First-principles data

polar orthorhombic zirconium dioxide, uniaxial [100] strain of +2.4% by r2SCAN => computed minimum vertical band gap 4.486 eV [measured: unstrained ZrO2 (monoclinic, P21/c): smallest direct gap 5.3 eV (electron energy loss spectroscopy)]
B<sub>4</sub>N<sub>3</sub>P (space group P-6m2) by HSEsol => computed minimum vertical band gap 0.387 eV
MgSnO<sub>2</sub> (space group Pm), P = 5 GPa by HSE06@PBE => computed minimum vertical band gap 2.071 eV
STO (space group P4mm), -0.8% equibiaxial strain in (001) by PBEsol => computed minimum vertical band gap 2.397 eV [measured: unstrained SrTiO3 (cubic perovskite, Pm-3m): smallest direct gap 3.75 eV]